First-principles data

crystal  space group  case  theory  remark  result  measured
B20 CrGe  -  -  DFT (PBEsol)  -  largest atomic magnetic moment 0.70 μB; magnetisation μ0M 0.33 T; magnitude of the spin polarisation P at the Fermi energy 28 %; energetic preference for ferromagnetism over the lowest-lying alternative ordering 5 meV per magnetic atom  -
tetragonal BaTaNS₂  P4mm  -  r2SCAN+rVV10  -  volume per atom 20.5 Å^3/atom  -
triclinic LiMg₂CoFeS₅  P1  -  DFT (r2SCAN)  -  volume per atom 20.7 Å^3/atom  -
rhombohedral CuSnCl₃(101̄7) surface  R3̄c  -  r2SCAN+rVV10  -  surface energy σ 0.25 J m⁻²  -
monoclinic ZnIn₂SiN₄  Pc  -  DFT (r2SCAN)  -  calculated smallest direct band-gap energy Eg,dir 1.43 eV  -
FeInSn2  Immm  no spin  DFT (r2SCAN)  -  density 7.83 g/cc; crystal binding energy relative to isolated atoms 3.16 eV atom⁻¹; density of states at the Fermi energy 0.674 per eV per atom  -
NaCrF6  R-3  -  r2SCAN+U  the magnetic order is undecided  largest atomic magnetic moment 0.86 μB; magnetisation μ0M 0.11 T; energetic preference for ferromagnetism over the lowest-lying alternative ordering 0.0 meV per magnetic atom  -
monoclinic LiGd₄H₃Cl₈  Pm  -  DFT (r2SCAN)  -  modulus of elasticity in shear 18 GPa; E-modulus 45 GPa  -
orthorhombic Mg₂FeScMo₂O₈  Pmma  -  hybrid DFT (HSE06)  -  largest atomic magnetic moment 3.75 μB; magnetisation μ0M 0.00 T; energetic preference for ferromagnetism over the lowest-lying alternative ordering -16 meV per magnetic atom  -
Cs4Ag2VPS8  C2  -  hybrid DFT (HSE06)  -  calculated electronic band gap 2.51 eV  -
Ga4Ge3  P63/m  -  DFT (r2SCAN)  -  density 4.31 g/cc; E_hull (compound itself excluded from the hull) 204 meV per atom; crystal binding energy relative to isolated atoms 3.08 eV atom⁻¹  -
orthorhombic Nb₃B  Cmcm  -  DFT (r2SCAN)  -  density 7.98 g/cc; crystal binding energy relative to isolated atoms 6.66 eV atom⁻¹; density of states at the Fermi energy 0.733 per eV per atom  -
orthorhombic Ca₂LaGaS₅  Pnma  -  DFT (r2SCAN)  -  magnetic moment per atom 0.00 Bohr magnetons per atom  -
orthorhombic Si₃N₄  Pnma  -  DFT (r2SCAN)  -  E_form -0.97 eV atom⁻¹  Si3N4 (β, P63): formation enthalpy -827.8 kJ/mol, or -1.226 eV/atom
CoRhAs  Pnma  (101) surface  DFT (PBEsol)  -  work function φ 4.78 eV  -
monoclinic Sn₃Se₅  C2/m  -  r2SCAN+rVV10  -  E_form -0.44 eV atom⁻¹  -
monoclinic ZrO(C₂O₄)  C2/c  -  r2SCAN+rVV10  -  volume per atom 12.4 Å^3/atom  -
TiNbFe2  Fm-3m  -  DFT (PBEsol)  -  modulus of elasticity in shear 72 GPa; E-modulus 194 GPa  -
Ca3TeSe2  Fddd  -  DFT (r2SCAN)  -  magnetic moment per atom 0.00 Bohr magnetons per atom  -
triclinic La₄Zn₅P  P1̄  -  DFT (r2SCAN)  -  magnetic moment per atom 0.00 Bohr magnetons per atom  -
MnScInAlO6  P31m  -  DFT (r2SCAN)  -  volume per atom 10.9 Å^3/atom  -
BaZnSbTe4  P21/c  -  r2SCAN+rVV10  -  E_form -0.78 eV atom⁻¹  -
monoclinic Y₂TiVO₆  P2₁/c  -  r2SCAN+U  -  bulk modulus 186 GPa  -
orthorhombic HgNb₂O₆  Pbcn  -  DFT (r2SCAN)  -  calculated smallest direct band-gap energy Eg,dir 3.24 eV  -
orthorhombic OsGaAl(1 1 1) surface  Fdd2  -  DFT (r2SCAN)  may be polar  surface energy σ 2.07 J m⁻²  -
hexagonal AgInS₂  P6₃mc  -  DFT (r2SCAN)  -  volume per atom 21.7 Å^3/atom  AgInS2 (R-3m): volume 19.76 Å³/atom (diffraction)
Cr3GaC  Cmcm  -  DFT (r2SCAN)  -  largest atomic magnetic moment 2.16 μB; magnetisation μ0M 0.00 T; magnitude of the spin polarisation P at the Fermi energy 0.00 %  -
tetragonal Ca₂Y₃Co₅C₅  P4₂/mmc  -  DFT (r2SCAN)  -  largest atomic magnetic moment 1.52 μB; magnetisation μ0M 0.00 T; magnitude of the spin polarisation P at the Fermi energy 0.00 %; energetic preference for ferromagnetism over the lowest-lying alternative ordering -62.2 meV per magnetic atom  -
K4FeTe3  P21/m  -  r2SCAN+rVV10  -  density 3.11 g/cc; E_hull (compound itself excluded from the hull) 41 meV per atom; crystal binding energy relative to isolated atoms 2.96 eV atom⁻¹  -
rhombohedral Ni₂MnGeO₆  R3̄  -  r2SCAN+U  -  E_form -1.66 eV atom⁻¹  -
tetragonal VCo₃Ni₄  I4/mmm  -  DFT (r2SCAN)  -  calculated electronic band gap 0.00 eV  -
monoclinic YAu₂O₄  C2/c  -  hybrid DFT (HSE06)  -  calculated electronic band gap 1.87 eV  -